First-principles data

compound  symmetry  case  theory  remark  theoretical band gap Eg [eV]  lab value
MgSc2GeO6  R3, no. 146  -  HISS  -  7.31  -
potassium calcium telluride (K2CaTe2)  Ibam, no. 72  -  r2SCAN+SOC  -  2.68  -
In6TeS12  R-3  -  r²SCAN  doubtful: it relaxed to a cell whose proportions differ from the given one's by over 8%  0.10  -
zinc hafnium nitride (ZnHfN2)  P3m1, no. 156  uniaxial strain ε = +3% along [0001]  HSE  -  2.82  -
MgPO3  R-3, no. 148  -  HISS+SOC  -  4.43  -
Cu3AsSe3S  R3m, no. 160  at 4 GPa  HSE  -  0.00  -
Cu-Sc-Sn compound CuScSn  P6_3mc, no. 186  -  r2SCAN-L  -  0.00  -
Sr-Ca-Al compound Sr2CaAl  P4mm, no. 99  -  vdW-DF  -  0.00  -
HfAu2Cu  P4/mmm  on the lattice of TaAu2Cu  r2SCAN+SOC  -  0.00  -
MgGa3  P4/mmm  -  GGA-PBEsol  -  0.00  -
α-stannous oxide  P4/nmm, no. 129  uniaxial strain ε = -1% along [110]  optB88-vdW  -  0.45  unstrained SnO (P4/nmm): band gap = 0.7 eV (indirect, optical absorption)
Mo-Ir-Rh compound Mo2IrRh  P4/mmm, no. 123  biaxial ε∥ = +1.6%, (001) plane  PBEsol+SOC  -  0.00  -
cesium lead tribromide  I4/mcm, no. 140  (110)-plane biaxial strain: +1.6%, cell clamped out of plane  HSE  -  2.56  -
Ta-Fe-Co-Pb compound TaFeCoPb  F-43m, no. 216  -  r2SCAN+rVV10  -  0.00  -
calcium silver germanide (CaAg3Ge)  P4mm, no. 99  keeping the CaPd3Ge lattice  r²SCAN  -  0.00  -
TiAl2  P63/mmc  on the lattice of ScAl2  GGA-PBEsol  -  0.00  -
Cd4Zn2SeS3Te2  C2  -3% biaxial strain in the (001) plane  r²SCAN  -  1.12  -
barium gold phosphide (Ba2AuP)  Fm-3m, no. 225  biaxial ε∥ = -1.5%, (111) plane  HSE  -  0.93  -
CaLuSeS  R3m, no. 160  -  HSE12s  -  0.00  -
yttrium scandium oxide (Y5Sc3O4)  C2, no. 5  -  HSE  -  0.00  -
CaLaS2F  P4/nmm, no. 129  -  vdW-DF-cx  doubtful: the gap is so narrow that the bands may be crossed or inverted  0.05  -
CaLa2Te3  P-3m1  -  HSE03  -  0.00  -
sodium magnesium aluminum sulfide (NaMg2AlS4)  I-42m, no. 121  -  r²SCAN  -  4.06  -
Al2NP  Pmn21  -  GGA-PBEsol  doubtful: the gap is so narrow that the bands may be crossed or inverted  0.14  -
wurtz-stannite Cu2CdSiSe4  -  uniaxial strain ε = +3% along [010]  HSE  -  1.57  -
cadmium aluminum bismuth oxide (Cd2AlBiO6)  R3, no. 146  -  r²SCAN  -  0.95  -
Sb3AlN3As  Pm, no. 6  -  GGA-PBEsol  -  0.00  -
potassium yttrium bismuth sulfide (K2YBiS4)  P2/m, no. 10  ε = +2.25% along [100], all other strain components zero  mTASK  -  3.33  -
Cs2PtF4Cl2  I4/mmm, no. 139  uniaxial strain ε = -1% along [001]  MN12-SX  -  3.81  -
PbHg3TeSe3  Cm, no. 8  keeping the CdHg3TeSe3 lattice  GW (G₀W₀@r2SCAN)  -  1.43  -
scandium palladium germanide (ScPdGe)  P-62m, no. 189  -  HSE  -  0.00  band gap = 0 eV (a metal, no gap)
Li4Se3S  P3m1, no. 156  sheared by +5.4% between the [0001] and [11-20] axes  MGGAC  -  1.37  -